Calculated properties

Crystal, Symmetry, System, Method, Calculated band gap Eg [eV], measured
Ag2 Ba2 Co1 O2 Se2, I4/mmm, -, PBEsol+DMFT, 1.60, band gap 1.49 eV (optical)
CaCo2As2, P-3m1, -, PBEsol+DMFT, 0.00, -
BiGeTe2, R-3m, -, HSE06, 0.00, -
beta-cristobalite-type GeO2, I-42d, +1% biaxial strain in the (001) plane, DD-RSH-CAM, 8.41, unstrained GeO2 (amorphous): optical gap 5.63 eV
Na1 Sb1 Te2 Zr2, R-3m, -, HSE06, 0.00, -
Au1 Cs2 Na1 O1, P4/mmm, -, r²SCAN, 0.95, -
Al1 C2 Zr3, P63/mmc, fixed Ti3AlC2 cell, HSE06, 0.00, -
Ba1 Co1 Cu1 P2, I-4m2, -, HSE06, 0.00, -
Cu2AlSi2, P-3m1, -, HSE06, 0.00, -
As1 Li1 Sr1, P63/mmc, -, PBEsol, 1.08, -
Al1 F6 Sb1, R-3, -, rev-vdW-DF2, 4.71, -
Co1 La2 Mn1 Si6, Amm2, -, r²SCAN+rVV10, 0.00, -
Cu1 In1 Sn2, P4/mmm, fixed Ag2CuIn cell, HSE03, 0.00, -
Ag1 Cu1 Sr2, R3m, -, LDA, 0.00, -
Mg1 Rh5, R32, P = 6 GPa, HSE06, 0.00, -
Cd1 F6 Mo1, R-3, -, evGW0@r²SCAN, 4.05, -